PBEsol run on Pt2PdSi [Pmc21] finished: E_form = -0.41 eV/atom
PBE run on SrAl2ZrO6 [R32], at 8 GPa finished: calculated lowest direct band-gap energy E_dir = 3.689 eV
PBE run on β-Ga₂Se₃, under biaxial strain of -1.5% in the (100) plane finished: maximum first-shell bond length around selenium = 2.509 Å, lattice strain Δd/d_0 of the (100) planes = 0.554 %
optB88-vdW run on 2H-WSe₂ [P6₃/mmc] finished: CBM effective mass = 0.55 mₑ
AM05 run on Nb₂S₅ [Pmmn] finished: atomic volume = 27.7 Å^3/atom
PW91 run on Hf2ZrC3 [P-3m1] finished: average DOS within approximately ±0.2 eV of the Fermi level = 0.142 states/eV per atom
WC run on Cu finished: atomic volume = 11.2 Å^3/atom [observed: volume 11.50 Å³/atom (diffraction)]
LDA run on VCaS₃ [P4mm], antiferromagnetic order between adjacent (100) planes finished: magnetic moment = 0.00 Bohr magnetons per atom
PET-MAD-S 1.6 (machine-learned potential) run on Pb6PAs3 [R-3m] finished: bulk modulus K = 39 GPa
PBE run on ilmenite NaSbO₃ [R3̄] finished: calculated lowest direct band-gap energy E_dir = 2.760 eV [observed: band gap 3.6 eV (ilmenite)]
PBE0@PBE run on orthorhombic tridymite (SiO₂) [C222₁], +3.38% [001]/[010] shear strain finished: calculated lowest direct band-gap energy E_dir = 8.064 eV [observed: unstrained SiO2 (P42/mnm): optical gap 8.75 eV (single crystal, 290 K, optical absorption threshold)]
PBE run on ordered NiGe₀.₅Si₀.₅ [Pmn2₁], uniaxial strain ε = +1.2% along [001] finished: lattice parameter a = 3.367 Å, lattice parameter b = 5.330 Å, c-axis lattice parameter = 5.810 Å, theoretical density = 6.947 g/cm³, mean NN distance = 2.325 Å, shortest Ge–neighbor distance in the first coordination shell = 2.369 Å